Aurivillius-phase SrBi2Ta2O9 (Cmc21): calculated and measured properties

Static dielectric constant. Calculations give 75.5 with DFT-r2SCAN and 72.3 with DFT-HSE06. Measurements give 180 (ceramic) and 200.

Electronic dielectric constant. Calculations give 4.85 with r2SCAN shifted to the HSE06 gap, 5.18 with DFT-r2SCAN, 4.87 with HSE06, on the structure from r2SCAN and 4.79 with DFT-HSE06. In the lab it is 5.3.

Band gap. Calculations give 4.26 eV with an optimally tuned hybrid with spin-orbit coupling, 4.17 eV with G0W0 with spin-orbit coupling, 2.94 eV with r2SCAN+rVV10, 4.18 eV with GW (G0W0 from r2SCAN), 2.95 eV with DFT-r2SCAN, 4.16 eV with G0W0 from r2SCAN, 3.78 eV with DFT-HSE06, 4.85 eV with QSGW with the vertex and 4.37 eV with DD-r2SCANH with spin-orbit coupling. In the lab it is 3.94 eV (photoconductivity).

Volume. Calculations give 13.58 Å³/atom with r2SCAN+rVV10, 13.96 Å³/atom with DFT-HSE06 and 13.85 Å³/atom with DFT-r2SCAN. In the lab it is 13.65 Å³/atom (diffraction).

Density. Calculations give 8.84 g/cm³ with r2SCAN+rVV10, 8.66 g/cm³ with DFT-r2SCAN and 8.6 g/cm³ with DFT-HSE06. In the lab it is 8.785 g/cm³ (orthorhombic layered perovskite, theoretical density from lattice constants) and 8.801 g/cm³ (from XRD lattice parameters).

Polarization. Calculations give 38.4 μC/cm² with DFT-r2SCAN. Measurements give 5.8 μC/cm² (spontaneous polarisation, ceramic, 298 K) and 19 μC/cm² (spontaneous polarisation).